crystal & symmetry & case & method & result & experimental value \\
\hline
(01-13)-oriented N4Y3Zr2 surface & P-3m1, #164 & - & r²SCAN & surface formation energy 1.2 J m-2 & - \\
Mn2O6PSb & Pnma, #62 & - & r²SCAN+U & calculated smallest direct gap 2.92 eV & - \\
(010)-oriented Ni2Y4Zn3 surface & Cmmm, #65 & no spin & r²SCAN & surface formation energy 1.3 J m-2 & - \\
BaGa2Te4 & I422, #97 & - & HSE & calculated energy gap 1.1 eV & - \\
orthorhombic NbO3Sr & - & - & r²SCAN+DMFT at 600 K, paramagnetic & m*/m_band (DMFT) 1.27; γ per formula unit (DMFT) 5.1 mJ/(mol K²); maximum DMFT instantaneous local moment √⟨m_z²⟩ 1.48 μ_B; maximum persistent local moment μ_loc (one Cartesian component, paramagnetic DMFT) 0.20 μ_B; energy gap from paramagnetic DMFT 0.0 eV & - \\
AgCdCuSiTe4 & I-4, #82 & - & r²SCAN+rVV10 & shear modulus μ 19 GPa; elastic modulus (E) 50 GPa & - \\
CrB-type BW & - & - & r²SCAN & crystal density 15.62 g/cm^3; signed distance to the hull of all other phases (positive above) 15 meV per atom; cohesive energy 7.44 eV per atom; N(EF) 0.38 per eV per atom & density 16 g/cm³ (β); BW (tetragonal, I41/amd): cohesive energy 7.73 eV per atom (atomization energy from thermochemical data at 298 K) \\
B2MnW2 & P4/mbm, #127 & - & r²SCAN & calculated energy gap 0.0 eV & - \\
double perovskite Ca2FeWO6 & P21/c & - & r²SCAN+U & ΔHf -2.7 eV per atom & - \\
Co13Ni3 & Amm2, #38 & - & r²SCAN & bulk elastic modulus 226 GPa & - \\
Se & R-3, #148 & - & r²SCAN+rVV10 & crystal density 4.82 g/cm^3; signed distance to the hull of all other phases (positive above) 24 meV per atom; cohesive energy 2.68 eV per atom & density 4.71 g/cm³ (rhombohedral Se6 (cyclohexaselenium), 293 K, X-ray density, X-ray diffraction); Se (P3121): cohesive energy 227.1 kJ/mol (standard enthalpy of atomisation) \\
zinc-blende InP & F-43m & - & AFQMC on cohesion (with the RPA's size correction) & AFQMC cohesive energy 3.381 eV per atom; ratio of the correlation contribution to the total cohesive energy 48 % & cohesive energy 3.48 eV per atom \\
O4SnTi & Cmmm, #65 & - & derived from the RPA on formation and cohesion (on r²SCAN's orbitals) & formation energy per oxygen atom in the random phase approximation -3.82 eV & - \\
rhombohedral Sb2Se3 & - & - & r²SCAN+rVV10 & average volume per atom 27 Å^3/atom & Sb2Se3 (Pnma): volume 27.09 Å³/atom (diffraction) \\
Mg2N3P & Cmc21, #36 & - & AFQMC on cohesion (with the RPA's size correction) & AFQMC cohesive energy 4.652 eV per atom; ratio of the correlation contribution to the total cohesive energy 43 % & - \\
Ca6Se8Zr & Fm-3m, #225 & - & r²SCAN+rVV10 & bulk elastic modulus 48 GPa & - \\